1. tetragonal HfFe4Si2 (hafnium iron silicide) in P42/mnm, NM calculation: r²SCAN average volume per atom 12.1 Å³ per atom
2. tetragonal ZrReO4 (zirconium rhenium oxide) in I41md: r²SCAN G 86 GPa, elastic modulus (E) 229 GPa
3. tetragonal Pt2NiIn intermetallic in P4/mmm, double counting: fixed, kelvin: 600: PBEsol+DMFT at 600 K with a fixed double counting percentage of magnetic-ion-derived states at the poorer edge of the DMFT gap E_g, reported as 0 if E_g is zero or set by a wide band 0.00 %
4. monoclinic barium tellurite (BaTeO3) in P21/m: HSE calculated minimum direct energy gap 3.89 eV, calculated density 5.50 g/cm³, decomposition energy (negative if stable) -28 meV atom⁻¹; vs experiment: smallest direct gap = 3.8 eV (powder, diffuse reflectance)
5. VSi2P4 in R3m: r²SCAN (remark: the magnetic order is undecided) total magnetic moment per atom 0.14 μB/atom
6. tetragonal MnPdZn intermetallic in P4/mmm, (102) surface: r²SCAN surface energy σ 1.52 J/m²
7. tetragonal NaInS2 (sodium indium sulfide) in P-4m2: HSE calculated minimum direct energy gap 2.65 eV, calculated band gap including spin-orbit coupling 2.63 eV, calculated density 3.14 g/cm³, decomposition energy (negative if stable) 25 meV atom⁻¹; vs experiment: NaInS2 (R-3m): band gap = 2.3 eV
8. tetragonal Mn4PdPt3 intermetallic in I4/mmm: r²SCAN E_form -0.71 eV/atom
9. monoclinic ScFe intermetallic in C2/m: r²SCAN (remark: the magnetic order is undecided) largest atom-resolved magnetic moment 2.57 Bohr magnetons, μ_0M 0.58 T, magnitude of the spin polarisation of the Fermi-level density of states 2 %, FM stabilisation energy against the most favourable competing order 2 meV per magnetic atom
10. monoclinic molybdenum monoxide (MoO) in C2/m: r²SCAN calculated density 7.94 g/cm³, decomposition energy (negative if stable) 99 meV atom⁻¹, cohesive energy E_c 5.72 eV/atom
11. chalcopyrite ZnGeSb2(111) surface: r²SCAN (remark: may be polar) surface energy σ 0.63 J/m²
12. orthorhombic CrThS3 (chromium thorium sulfide) in Pnma, (121) surface: r2SCAN+rVV10 surface energy σ 0.97 J/m²
13. orthorhombic YFe4Si2 (yttrium iron silicide) in Pnnm, (121) surface: r²SCAN surface energy σ 1.97 J/m²
14. FePdSbO5 in P-1: r2SCAN+U+rVV10 calculated density 6.66 g/cm³, total density of states (TDOS) at E_F 0.099 per eV per atom
15. monoclinic Sr2TiSiO6 in P21/c: r2SCAN+rVV10 total magnetic moment per atom 0.00 μB/atom
16. tetragonal sodium manganese dioxide (NaMnO2) in I-42d: r2SCAN+U average volume per atom 12.0 Å³ per atom; vs experiment: NaMnO2 (C2/m): volume = 10.70 Å³/atom (diffraction)